Simulation summary

HSE06 gives Ge3Si (P3m1) (under biaxial strain of -1% in the (0001) plane) a calculated direct gap E_g,dir of 0.750 eV.

HISS predicts that HfSiO4 (I41/a) (constrained to the TiSiO4 lattice) has a calculated direct gap E_g,dir of 8.235 eV.

GGA-PBEsol gives CsMgSbBr6 (P312) a calculated direct gap E_g,dir of 3.070 eV.

DD-RSH-CAM+SOC predicts that K2ScInO4 (P2/m) has a calculated direct gap E_g,dir of 6.370 eV.

LDA predicts that Sr2AuAs (R-3m) has a calculated direct gap E_g,dir of 0.366 eV.

sX-LDA gives GaAl3N4 (P-4m2) (under biaxial strain of -1.2% in the (001) plane) a calculated direct gap E_g,dir of 4.364 eV. Measurements on Al0.75Ga0.25N (alloy, wurtzite, P63mc) find a band gap of 5.25 eV (film, 300 K, deep-UV photoluminescence).

GW (G0W0 from r2SCAN) gives Cs4RbCuO2Te (P4/mmm) a calculated direct gap E_g,dir of 1.727 eV.

HSE06 predicts that SiSe2 (I-42d) (pressure: 1.5 GPa) has a calculated direct gap E_g,dir of 3.296 eV.

BLYP predicts that ScIn3GaN5 (R3m) has a calculated direct gap E_g,dir of 0.359 eV.

HSE06 gives Zr3N4 (R-3m) (under biaxial strain of -0.8% in the (0001) plane) a calculated direct gap E_g,dir of 2.122 eV. When unstrained Zr3N4 (cubic (c-Zr3N4), I-43d) is measured, the band gap is 1.6 eV.

HSE06 predicts that TlSiP (R3m) has a calculated direct gap E_g,dir of 0.401 eV.

LAK predicts that K2HfCl2I4 (C2/m) (-2.4% uniaxial strain along [001]) has a calculated direct gap E_g,dir of 2.566 eV.

AM05 gives CdSiP2 (Pna21) (constrained to the ZnSiP2 lattice) a calculated direct gap E_g,dir of 1.775 eV. As measured, unstrained CdSiP2 (chalcopyrite, I-42d) has a smallest direct gap of 2.71 eV (90 K, thermoreflectance).

PBEsol+SOC gives Ca2NH (P-3m1) a calculated direct gap E_g,dir of 1.752 eV.

DD-r2SCANH gives AgCuCdSiSe4 (I-4) (+3.6% uniaxial strain along [110]) a calculated direct gap E_g,dir of 1.269 eV.

LDA gives Al2AsSb (I-42d) (+2.4% biaxial strain in the (001) plane) a calculated direct gap E_g,dir of 0.969 eV.

HSE06 predicts that AuP2 (P21/c) has a calculated direct gap E_g,dir of 0.758 eV.

LDA gives RbPtO6Br (P312) (constrained to the RbPtO6I lattice) a calculated direct gap E_g,dir of 1.044 eV.

DD-r2SCANH predicts that CaAgRhH6 (F-43m) (+1.5% [001] uniaxial strain) has a calculated direct gap E_g,dir of 5.169 eV.

GW (G0W0 from PBEsol) predicts that Zn2SSe (P-4m2) has a calculated direct gap E_g,dir of 2.646 eV.

GGA-PBEsol predicts that InGaAl3As5 (Imm2) has a calculated direct gap E_g,dir of 0.893 eV.

r²SCAN predicts that Na2BaSiS4 (I-42m) has a calculated direct gap E_g,dir of 3.346 eV.

r²SCAN gives ScCu2GaO4 (P-3m1) a calculated direct gap E_g,dir of 2.012 eV.

CAM-B3LYP predicts that AlGa3P2Sb2 (C2) (-3% (100) biaxial strain, out-of-plane dimension fixed) has a calculated direct gap E_g,dir of 4.496 eV.